(130) orthorhombic S2 Sc4 Si1 surface (space group No. 63) / r²SCAN / work function 3.43 eV
orthorhombic Ca2 Cd1 P2 (space group No. 36) / HSE06 / calculated least direct gap 2.08 eV / calculated band gap with spin-orbit coupling 1.98 eV; vs experiment: optical gap 1.98 eV (at an unstated temperature, by optical measurements)
monoclinic O8 Pb3 Sr2 (space group No. 12) / HSE06 / volume 16.2 Å³/atom
BaBe(PO4)F (space group Cc) / r²SCAN+rVV10 / volume 12.3 Å³/atom; vs experiment: BaBe(PO4)F (P1): volume 12.49 Å³/atom (diffraction)
Cu2ZnSiSe2S2 (space group Pc) / HSE06 / calculated least direct gap 2.54 eV / calculated band gap with spin-orbit coupling 2.51 eV
orthorhombic Ho2 In1 Ni1 (space group No. 63) / r²SCAN / formation energy -0.50 eV/atom
tetragonal Al2 S1 Si1 (space group No. 122) / r²SCAN / net magnetic moment 0.00 μB/atom
Y2Sc3Pd4Si6 (space group Immm) / r²SCAN / shear modulus 67 GPa / Young's modulus 169 GPa
rhombohedral Al1 As1 O3 (space group No. 148) / a search for hops corrected in HSE06 (with a learned potential, which alone relaxed some or all structures) / migration barrier for interstitial Cu along the easiest path, by HSE06 0.913 eV
orthorhombic Os1 Si2 (space group No. 64) / r²SCAN+rVV10 / elongation of the equilibrium shape 1.03 / flatness of the equilibrium shape 1.05 / share of the equilibrium shape on its main form of face 46 % / mean surface energy of the equilibrium shape 2.061 J/m² / formation energy of a 5 nm particle -0.233 eV per atom / sphericity of the equilibrium shape 0.89
orthorhombic N16 Nb15 Ru1 (space group No. 42) / r²SCAN / formation energy -1.18 eV/atom
monoclinic As1 Ga3 Se1 Te2 (space group No. 8), As-site Si / r²SCAN+rVV10, against HSE06's band edges / defect's acceptor level, above the valence-band top 0.14 eV / defect's deepest level, from the nearer band edge 0.14 eV